Computed values

Q: What does PET-MAD-S 1.6 (machine-learned potential) give for MoSiC2 in P3m1, trigonal (+4.5% biaxial strain in the (11-20) plane, other dimensions held)?
A: The strain energy is 71.09 meV per atom and the ⟨σ∥⟩ (tension positive) is 20.31 GPa.

Task: estimate the revTPSS result for Ti2Fe4SnC in P4/mmm (at 12 GPa).
Answer: volume per atom 11.0 Å³ per atom

Task: estimate the PBEsol result for marcasite-type RuTe2 in Pnnm.
Answer: volume per atom 22.5 Å³ per atom
When it is measured, the volume is 22.66 Å³/atom (diffraction).

Task: estimate the HSE06 result for BaPbTi2O6 in P4mm.
Answer: calculated minimum vertical band gap 3.495 eV

Task: estimate the PBE result for MgTi2O5 in Pmmn.
Answer: volume per atom 12.5 Å³ per atom
In experiments on MgTi2O5 (Cmcm), the volume is 11.37 Å³/atom (diffraction).

Task: estimate the optB88-vdW result for GaAl3P2As2 in P3m1, trigonal.
Answer: conduction-band effective mass 0.12 m_e

Task: estimate the PBE result for YNbO2S2 in P-4m2, tetragonal (remark: without LO-TO splitting).
Answer: top zone-centre optical mode 433 cm⁻¹

Q: What does PBEsol give for HfSiCSn in Pmm2, orthorhombic?
A: The near-Fermi-level density of states (DOS, window half-width ≈ 0.2 eV) is 0.693 states/eV per atom.

Task: estimate the B3PW91 result for SiGe7 in P-43m, cubic.
Answer: calculated band-gap energy 1.03 eV

Q: What does vdW-DF-cx give for a nanosheet of MoSSe (+3% biaxial strain in its plane)?
A: The directional harmonic mean hole mass ⟨1/mh*⟩⁻¹ is 1.875 m_e, the strain energy is 25.35 meV per atom and the mean normal membrane stress (tension positive) is 4.208 N/m.

Q: What does SevenNet-0 (machine-learned potential) give for InAlN2 in P3m1, trigonal (+1.5% biaxial strain in the (0001) plane)?
A: The strain energy is 5.897 meV per atom and the ⟨σ∥⟩ (tension positive) is 4.607 GPa.

Task: estimate the PBE result for Sn2CdSeTe2 in P3m1 (on the lattice of Sn2GeSeTe2).
Answer: ⟨dNN⟩ 2.998 Å and average Cd-site bond length (6 nearest neighbors) 3.021 Å

Task: estimate the PBEsol result for HfN in P63/mmc (at 5 GPa) (remark: without LO-TO splitting).
Answer: top zone-centre optical mode 686 cm⁻¹

Q: What does SCAN give for La3AlB in Pm-3m, cubic (on the lattice of La3AlC)?
A: The near-Fermi-level density of states (DOS, window half-width ≈ 0.2 eV) is 0.930 states/eV per atom.

Q: What does rev-vdW-DF2 give for MoV3Se8 in C2/m, monoclinic (remark: doubtful: it includes the strain energy of another functional's geometry)?
A: The enthalpy of formation is -0.55 eV atom⁻¹.

Q: What does PBEsol give for V2O2Te in I4_1md, tetragonal (at 5 GPa)?
A: The volume per atom is 13.5 Å³ per atom.